[r2SCAN meta-GGA] tetragonal Al5Hf17Y4Ca6Sr2Te12 (I4/mmm): volume = 25.9 Å³/atom
[derived from the study of a defect (r2SCAN, against HSE06's band edges), and from the study of self-trapping (r2SCAN, with the carrier's self-interaction removed)] Ba2WO5 (Pnma), interstitial H: cost of replacing a hole by a proton = -1.19 eV
[HSE06 hybrid DFT] monoclinic Al5Cd2LiTe10 (C2): calculated band gap = 2.58 eV
[r2SCAN+rVV10] hexagonal Zn3Hg (P63/mmc): net magnetic moment = 0.00 μB/atom
[r2SCANh] triclinic Be5Cd23Tl2S30 (P1): calculated band gap = 0.99 eV
[r2SCAN meta-GGA] Zn3CoMn3O7 (P63): net magnetic moment = 0.00 μB/atom
[DD-r2SCANH with spin-orbit coupling] tetragonal Al3CuP2Se2 (P-4m2): excess of the least direct gap over the band gap by DD-r2SCANH = 0.00 eV
[r2SCAN meta-GGA] monoclinic ZrSrBa2H2O4 (P21/c): calculated band gap = 2.95 eV
[r2SCAN meta-GGA] tetragonal Pd2CaSi2 (I4/mmm): bulk modulus = 115 GPa
[r2SCAN+rVV10] rhombohedral InScNa2S4 (R-3m), (01-18) facet: surface energy = 0.53 J/m2
[r2SCAN+rVV10] hexagonal BiSr2LiTe (P63/mmc): bulk modulus = 35 GPa
[the study of a defect (r2SCAN, against HSE06's band edges)] half-Heusler titanium cobalt antimonide, Fe replacing Co (Fe_{Co}): defect's formation energy in mid-gap, under the growth that favours it = 0.15 eV
[r2SCAN meta-GGA] ReRh (Pmma): formation energy = -0.20 eV/atom
[r2SCAN meta-GGA] tetragonal PdRe2Ta5 (P4/mmm), (113) facet: work function = 4.36 eV
[r2SCAN meta-GGA] Fe2Ge2Si (P4/mmm): formation energy = 0.02 eV/atom
[HSE06 hybrid DFT] δ-lithium aluminate: formation energy = -2.80 eV/atom; vs measured: LiAlO2 (P41212): formation enthalpy = -1190 kJ/mol (298 K, Kubaschewski's thermochemical tables)
[r2SCAN meta-GGA] cubic Co3ScC (Pm-3m): formation energy = -0.17 eV/atom
[r2SCAN meta-GGA] cubic AuBaSi (P213): formation energy = -0.70 eV/atom
[r2SCAN+U] Ca3V17O20 (R-3m): net magnetic moment = 0.00 μB/atom
[r2SCAN meta-GGA] tetragonal Pd2CsAs2 (I4/mmm), (001) facet: work function = 0.92 eV
[r2SCAN meta-GGA] cubic Ga3Rh4Mn (Fd-3m): shear modulus = 95 GPa, Young's modulus = 246 GPa
[r2SCAN meta-GGA] cubic SnPd6Gd (Fm-3m): density = 11.38 g/cm³, energy above competing phases = 12 meV/atom, cohesive energy = 4.64 eV/atom, states at Fermi level = 0.19 per eV per atom
[r2SCAN+rVV10] LaYCdSe4 (Imma), (110) surface: surface energy = 0.57 J/m2
[DD-r2SCANH with spin-orbit coupling] tetragonal Al2SbAs (P-4m2): calculated band gap = 1.63 eV